Calculated properties

B1 LiBr, r2SCAN-optimized structure by DD-r²SCANH with spin-orbit coupling => theoretical smallest direct band-gap energy Eg,dir 7.63 eV; vs observed: band gap = 7.6 eV (NaCl structure)
zincblende BeS (F-43m), r2SCAN-optimized structure by r²SCANh => theoretical smallest direct band-gap energy Eg,dir 6.88 eV
tetragonal PbTiO3 (P4mm), on the r2SCAN structure by an optimally tuned hybrid with spin-orbit coupling => theoretical smallest direct band-gap energy Eg,dir 3.90 eV
MgCr2O4 (Fd-3m) by revPBE+D3 => theoretical smallest direct band-gap energy Eg,dir 1.85 eV; vs observed: MgCr2O4 (Fd-3m): band gap = 3.1 eV (nanostructure)
Ba3Tb2P4S16 (Pbcn), r2SCAN-optimized structure by r²SCANh (remark: 4f levels left out) => theoretical smallest direct band-gap energy Eg,dir 3.37 eV
Si by HSE06 => theoretical smallest direct band-gap energy Eg,dir 3.31 eV; vs observed: smallest direct gap = 3.35 eV (diamond, 0 K, at zone centre)
KPb2Cl5 (P2_1/c), structure relaxed with r2SCAN+rVV10 by an optimally tuned hybrid with spin-orbit coupling (remark: it relaxed far from the starting structure) => theoretical smallest direct band-gap energy Eg,dir 5.18 eV; vs observed: band gap = 4.79 eV (monoclinic)
Na2Zn3(SeO3)4 (C2/c), r2SCAN-optimized structure by r²SCANh => theoretical smallest direct band-gap energy Eg,dir 5.02 eV
cubic perovskite CsPbCl3, structure relaxed with r2SCAN+rVV10 by HISS => theoretical smallest direct band-gap energy Eg,dir 2.91 eV
alpha-CoI2, at the r2SCAN+U+rVV10 geometry by r²SCAN0 => theoretical smallest direct band-gap energy Eg,dir 4.04 eV
Zn3P2S8 (P-4n2), r2SCAN-optimized structure by mBJ => theoretical smallest direct band-gap energy Eg,dir 3.15 eV; vs observed: band gap = 3.12 eV (optical)
marcasite-type FeSe2 by r²SCANh => theoretical smallest direct band-gap energy Eg,dir 2.28 eV
tetragonal ZnF2 by r²SCAN0 => theoretical smallest direct band-gap energy Eg,dir 7.46 eV; vs observed: band gap = 7.0 eV
BaGa4Se7 (Pc), structure relaxed with r2SCAN+rVV10 by G0W0@r²SCAN => theoretical smallest direct band-gap energy Eg,dir 3.08 eV; vs observed: band gap = 2.73 eV
zircon-type ErVO4 by optB86b-vdW (remark: 4f levels left out) => theoretical smallest direct band-gap energy Eg,dir 2.89 eV
Zn2P2S6 (C2/m), structure relaxed with r2SCAN+rVV10 by QSGW with the vertex => theoretical smallest direct band-gap energy Eg,dir 4.09 eV